First-principles data

Hf1 Te6 Ti1 Zr1 (Cm), uniaxial ε_[010] = +2%, ε⊥ = 0
functional: DFT-LDA
calculated band gap: 0.00 eV

Tl4CdHgSi2Se8 (P-42m)
functional: DFT-LDA
calculated band gap: 0.70 eV

C2 O4 Si1 (C2/c)
functional: B1WC
calculated band gap: 2.69 eV

Hf4ZrS6Se4 (P3m1)
functional: HLE16
calculated band gap: 0.93 eV

Ni1 Se2 (C2/m)
functional: BLYP
calculated band gap: 0.00 eV

Mo2 S5 Te3 W2 (P3m1)
functional: DFT (r2SCAN)
remark: doubtful: the gap is so narrow that the bands may be crossed or inverted
calculated band gap: 0.02 eV

Al5 As4 In2 P3 (R3m), pressure: 1 GPa
functional: DFT (r2SCAN)
calculated band gap: 1.12 eV

Cr1 Nb2 V1 (P4/mmm), same cell size and shape as Nb2VMo
functional: WC
calculated band gap: 0.00 eV

grumiplucite (HgBi2S4) (C2/m)
functional: DFT (PBEsol)
calculated band gap: 0.91 eV
lab value: band gap 1.41 eV (powder, diffuse reflectance)

ordered Si1.5Sn0.5C (P3m1)
functional: hybrid DFT (HSE06)
calculated band gap: 0.00 eV

K1 O1 (Cmce), uniaxial strain ∥ [100]: +1.5%
functional: hybrid DFT (HSE06)
calculated band gap: 3.96 eV

Mg3 S2 Se1 (P63mc), pressure: 2 GPa
functional: GW (G0W0@r²SCAN)
calculated band gap: 4.95 eV

In1 P1 S3 Se1 (P1)
functional: DD-RSH-CAM
calculated band gap: 3.67 eV

LaOs2Hg2C (P4/mmm), on the lattice of LaOs2Zn2C
functional: hybrid DFT (HSE06)
calculated band gap: 0.00 eV

Zr3Bi2Sn (Cmcm)
functional: DFT-LDA
calculated band gap: 0.00 eV

C4H9As7 (P21/m)
functional: HSE06+D3(BJ)
remark: doubtful
calculated band gap: 0.44 eV

Ni7Cu2 (P-31m), at 4 GPa
functional: DFT (PBEsol)
calculated band gap: 0.00 eV

Ag2AuSn (P4/mmm)
functional: rVV10
calculated band gap: 0.00 eV

AlZn2SbO6 (R3), on the lattice of ScZn2SbO6
functional: hybrid DFT (HSE06)
calculated band gap: 3.07 eV

NaHg2GaS4 (I-42m), +2.25% biaxial strain in the (001) plane
functional: hybrid DFT (HSE06)
calculated band gap: 1.59 eV

Fe2 In3 (P-3m1)
functional: hybrid DFT (HSE06)
calculated band gap: 0.00 eV

ZrNi2P2 (I4/mmm)
functional: DFT (r2SCAN)
calculated band gap: 0.00 eV

Pb1 Rh6 Sn1 (Cm)
functional: hybrid DFT (HSE06)
calculated band gap: 0.00 eV

orthorhombic FeS2
functional: PBE0
calculated band gap: 2.88 eV